Calculated properties

## NbMoCr4 in F-43m, vanadium-on-Mo substitution, 1 in 4
AM05 results
remark: doubtful: it includes the strain energy of another functional's geometry
substitution energy: -0.18 eV

## ordered Sb2S0.5Te2.5 in Pm
vdW-DF-cx results
calculated widest gap near the Fermi level: 0.279 eV
calculated gap between filled and empty levels: 0.279 eV

## perovskite YGaO3 in Pnma, (001) surface, 10.5 Å film
r2SCAN+D3(BJ) results
calculated band gap: 3.38 eV

## K2Au4AsPSe8 in P222
r2SCAN results
remark: doubtful
electron effective mass: 0.87 electron masses

## TlTaF6 in Fm-3m, (001) surface, 9.4 Å film
HISS results
calculated smallest direct gap: 7.437 eV

## orthorhombic germanium monosulfide in Pnma, 2D form, 1 layer
PBE0@PBE results
calculated smallest direct gap: 3.117 eV
experiment: bulk GeS (Pnma): smallest direct gap = 1.6 eV (single crystal, room-temperature absorption)

## Sc2Ir5B4 in Fmmm, neutral Ir vacancy (VIr) (site 2 of 3), 33-atom cell, from the pure elements
r2SCAN results
formation energy: 2.57 eV

## LaNiGe in P4/nmm, (100) surface plane, 6.3 Å film
BLYP results
remark: doubtful: it includes the strain energy of another functional's geometry
surface energy: 0.76 J/m²

## TiBr2I in Cmcm
v2-sregTM results
density of states within about 0.4 eV of the Fermi level: 1.000 states/eV per atom
largest spin moment on one atom: 0.112 μB

## AlB2PAs2 in Imm2, neutral antisite P on the As sublattice (PAs), 30-atom cell
r2SCAN results
calculated widest gap near the Fermi level: 0.972 eV
calculated gap between filled and empty levels: 0.972 eV

## Ca3Al2O6 in I4/mmm, Se substituting for O (next to 1 Al), 1 in 30
r2SCAN results
lattice constant a: 3.672 Å
lattice constant c: 19.30 Å
mean distance from the doped site to its nearest neighbour: 2.297 Å
change in volume per atom: 3.159 %

## Hf7TaC6N2 in Cm, neutral Hf vacancy (VHf) (site 1 of 7), 48-atom cell
r2SCAN results
density of states within about 0.4 eV of the Fermi level: 0.169 states/eV per atom